DFT results

crystal  symmetry  case  theory  remark  calculated band gap [eV]  observed
Ca2Sn  Pnma  -  HSE06  -  0.39  band gap 0.9 eV (298 K, from conductivity slope or optical absorption edge, not stated which)
MnReO5  No. 2  -  r²SCAN  -  0.52  -
Ba7Ca8Pd(O2)16  No. 1  no spin  PBE0  -  2.97  -
spinel magnesium scandium selenide  No. 227  -  HSE06  -  2.02  band gap 2.3 eV (powder, optical absorption)
Co9Ga8Sn2  No. 123  -  r²SCAN  -  0.00  -
ZrSn2  I4/mcm  -  r²SCAN  -  0.00  -
Li3NdAs2  P-3m1  -  HSE06  4f levels left out  0.52  -
ScAl7P8  No. 156  -  HSE06  -  2.56  -
As6S5  No. 1  -  DD-r2SCANH with spin-orbit coupling  -  2.24  -
Ba2Si2Te  No. 122  -  HSE06  -  1.64  -
MgNb2O6  P3  -  HSE06  -  4.86  MgNb2O6 (Pbcn): optical gap 4.2 eV (single crystal, 15 K, optical absorption edge)
Ca2PCl  No. 227  -  HSE06  -  2.39  -
Ag2ZnSiSe4  No. 82  -  r2SCAN+rVV10  -  1.40  -
BaMg4Te5  No. 198  -  HSE06  -  3.06  -
RbV3O8  No. 11  -  HSE06  -  3.48  -
Pr2NiSb2  No. 122  -  r2SCAN+rVV10  4f levels left out  0.00  -
V3WRe5Al  P4mm  -  r²SCAN  -  0.00  -
MgSi4C4O  P3m1  -  an optimally tuned hybrid  -  2.95  -
Cd31CmAsTe23S8  No. 8  -  r2SCAN+rVV10  -  0.97  -
SrTiF6  P42/mcm  -  HSE06  -  6.91  -
NbO(AsO4)  No. 85  -  r2SCAN0  -  6.24  -
LiYH4  No. 13  -  r²SCAN  -  1.94  -
C4N5S3  No. 14  -  HSE06 with spin-orbit coupling  -  0.58  -
Rb2ZrTe3O12  No. 166  -  r²SCAN  -  2.51  -
CsPrPdO3  No. 12  -  HSE06  4f levels left out  2.23  -
Ca3Ga3Ge2TaO14  No. 150  -  HSE06  -  5.45  -
SrMgSn2O6  No. 148  -  r2SCAN+rVV10  -  3.33  -
Lu3Mg2GaHf2O12  No. 142  -  HSE06  -  5.87  -
Cs4MgI6  No. 167  -  r²SCAN  -  3.99  -
β-GaS  P63/mmc  -  HSE06  -  2.56  band gap 2.55 eV (derivative of transmittance and reflectance spectra)
NaSr2YMg8N8  No. 12  -  DD-RSH-CAM with spin-orbit coupling  -  3.41  -
TlInTeO6  No. 150  -  HSE06  -  2.14  -